pyrochlore Lu2O7Ti2 [Fd-3m, No. 227], +0.5% (001) biaxial strain | PBEsol (remark: without LO-TO splitting) | highest zone-center phonon frequency 783 cm⁻¹
cubic SiZn2 [Fm-3m, No. 225] | PBEsol (remark: without LO-TO splitting) | highest zone-center phonon frequency 250 cm⁻¹
rhombohedral GaS [R-3m, No. 166], [11-20]–[0001] shear strain: +1.5% | r²SCAN+D3(BJ) (remark: without LO-TO splitting) | highest zone-center phonon frequency 367 cm⁻¹ [measured: GaS (3R rhombohedral R-3m): highest zone-centre phonon = 362 cm⁻¹ (film, Raman)]
trigonal Al4Ga4Se7Te [P3m1, No. 156], -2% [11-20] uniaxial strain | rVV10 (remark: without LO-TO splitting) | highest zone-center phonon frequency 437 cm⁻¹
tetragonal F4KY [P4/mmm, No. 123] | r2SCAN (remark: without LO-TO splitting) | highest zone-center phonon frequency 417 cm⁻¹
tetragonal ordered MgSe0.4Te0.6 [I-4m2, No. 119] | r2SCAN (remark: without LO-TO splitting) | highest zone-center phonon frequency 303 cm⁻¹
tetragonal Ag4Rh [I4/m, No. 87], +1.2% [001] uniaxial strain | r2SCAN (remark: without LO-TO splitting) | highest zone-center phonon frequency 171 cm⁻¹
Ti6Ga2As [P-62m] | PET-OMAD-S (machine-learned potential) (remark: without LO-TO splitting) | highest zone-center phonon frequency 315 cm⁻¹
rhombohedral C3GeSi6 [R3m, No. 160] | r2SCAN (remark: without LO-TO splitting) | highest zone-center phonon frequency 773 cm⁻¹
orthorhombic BeCd2S2Se [Imm2, No. 44] | PBEsol (remark: without LO-TO splitting) | highest zone-center phonon frequency 502 cm⁻¹
InGa3AsBi3 [Amm2], +1% biaxial strain in the (001) plane | GAM (remark: without LO-TO splitting) | highest zone-center phonon frequency 179 cm⁻¹
rhombohedral C3Nb3Zr [R3m, No. 160], at p = 3 GPa | PET-OMat-S (machine-learned potential) (remark: without LO-TO splitting) | highest zone-center phonon frequency 643 cm⁻¹
tetragonal ordered Cd0.8Zn0.2S [I-4m2, No. 119] | PBEsol (remark: without LO-TO splitting) | highest zone-center phonon frequency 300 cm⁻¹
B20 NiSi [P2_13, No. 198], -1.2% [001] uniaxial strain | r2SCAN (remark: without LO-TO splitting) | highest zone-center phonon frequency 394 cm⁻¹ [measured: NiSi (Pnma): highest zone-centre phonon = 398 cm⁻¹ (film, Raman scattering at room temperature)]
BaSr3Cl4I4 [I4mm] | HSE06 (remark: without LO-TO splitting) | highest zone-center phonon frequency 157 cm⁻¹
trigonal CsIO6Pb [P312, No. 149], fixed CsGeO6I cell | SevenNet-0 (machine-learned potential) (remark: without LO-TO splitting) | highest zone-center phonon frequency 667 cm⁻¹
tetragonal Ag4SbSn [P4/mmm, No. 123] | PET-OMat-S (machine-learned potential) (remark: without LO-TO splitting) | highest zone-center phonon frequency 138 cm⁻¹
monoclinic S2Se2Sn7Te3 [C2/m, No. 12], fixed Pb7S2Se2Te3 cell | PBEsol (remark: without LO-TO splitting) | highest zone-center phonon frequency 161 cm⁻¹
tetragonal Mg2TaTi [P4/mmm, No. 123] | PBEsol (remark: without LO-TO splitting) | highest zone-center phonon frequency 270 cm⁻¹
LuAl [Pm-3m], +1.6% uniaxial strain along [001], other dimensions held | optB86b-vdW (remark: without LO-TO splitting) | highest zone-center phonon frequency 228 cm⁻¹
orthorhombic BiCaN [Pmmn, No. 59] | LDA (remark: without LO-TO splitting) | highest zone-center phonon frequency 465 cm⁻¹
monoclinic AsNiSb [P2_1/c, No. 14] | r2SCAN (remark: without LO-TO splitting) | highest zone-center phonon frequency 263 cm⁻¹
monoclinic HfSeTe [C2/m, No. 12] | r²SCAN+rVV10 (remark: without LO-TO splitting) | highest zone-center phonon frequency 206 cm⁻¹
trigonal Al6PSb5 [P3m1, No. 156] | r2SCAN (remark: without LO-TO splitting) | highest zone-center phonon frequency 421 cm⁻¹